compound; space group; system; functional; remark; cell volume per atom [Å³/atom]; experimental value
Pb2MnO3; P-3m1; -; PBEsol; -; 14.4; -
trigonal TiSc2C3; #164; -; PBEsol; -; 11.5; -
trigonal PtSn2S3Se3; #156; at 4.5 GPa; rev-vdW-DF2; -; 20.7; -
monoclinic Mn6S3SeTe2; #8; -; PET-OMat-S (machine-learned potential); -; 25.8; -
rhombohedral HfCrCN; #160; -; PBEsol; not the ground state; 10.2; -
Ba2SrZr2SnO9; P-3m1; -; SevenNet-0 (machine-learned potential); -; 14.9; -
MnPd2Ga; Fm-3m; -; r2SCAN; -; 14.7; -
orthorhombic Cu2La2O5; #55; +2.4% biaxial strain in the (001) plane; PBEsol; -; 12.4; unstrained Cu2La2O5 (Pbam): volume = 12.53 Å³/atom (diffraction)